Calculated properties

Formula  Space group  System  Method  Remark  Result  experiment
Zn5OSe4  I-4m2  -  Boltzmann equation in r²SCAN  -  coherence fraction κ_C/(κ_P + κ_C) at 300 K from r2SCAN BTE calculations 3.61 %; maximum-to-minimum directional phonon thermal conductivity ratio at 300 K from the r²SCAN functional 1.52; minimum over directions of the r2SCAN lattice thermal conductivity (LTC) at 300 K 4.46 W m⁻¹ K⁻¹; average frequency-normalised phonon broadening at 300 K at the r2SCAN level 2.5 %; isotropic average of the lattice thermal conductivity tensor at 300 K (Boltzmann transport, r2SCAN meta-GGA) 6.00 W m⁻¹ K⁻¹  -
Sc2GeSe  P4/mmm  -  r²SCAN+rVV10  -  V/N 20.4 Å3/atom  -
V3Te2  I4/mmm  -  r²SCAN+rVV10  -  largest local moment 1.40 Bohr magnetons; magnetic polarization J 0.10 T; absolute spin polarisation at the Fermi level 5 %; energy change from FM to the most stable non-FM ordering -21 meV per magnetic atom  -
Mg4TeSe2S  I-42m  -  DFT (r2SCAN)  -  heat of formation -1.39 eV per atom  -
In2As2Te5  P-3m1  (0001) surface  r²SCAN+rVV10  -  WF 5.14 eV  -
Cd2OS  I-42d  -  hybrid DFT (HSE06)  -  net magnetization 0.00 μB/atom  -
Fe6CoGe  R-3m  -  DFT (r2SCAN)  -  shear elastic modulus 85 GPa; elastic modulus 220 GPa  -
Cu2HgSnTe3Se  Cm  -  hybrid DFT (HSE06)  -  calculated band gap 0.30 eV  -
beta-tin(II) sulfide  Cmcm  -  r²SCAN+rVV10  -  V/N 23.9 Å3/atom  SnS (Pnma): volume = 24.19 Å³/atom (diffraction)
La4Bi2O  I4/mmm  -  r²SCAN, for the best-conducting or the mean polarisation  above a zero of ε1 at 1.50 eV that is too damped to count  E_pl of the lowest plasmon mode (best-conducting or average polarization) 8.81 eV  -
Nb2CuSi2(301) surface  P4/mbm  -  DFT (r2SCAN)  -  surface energy σ 1.88 J m-2  -
Ca3SnTe4  R-3m  -  r²SCAN+rVV10  -  calculated band gap 1.50 eV  -
ErNiSn4(100) surface  Cmmm  ISPIN = 1  DFT (r2SCAN)  -  surface energy σ 0.73 J m-2  -
CaBi2Se4  Pm  -  DFT (r2SCAN)  -  heat of formation -0.93 eV per atom  -
Ni5Sn  C2/m  -  DFT (r2SCAN)  -  heat of formation -0.03 eV per atom  -
MgNbPd6  Fm-3m  -  DFT (r2SCAN)  -  V/N 15.1 Å3/atom  -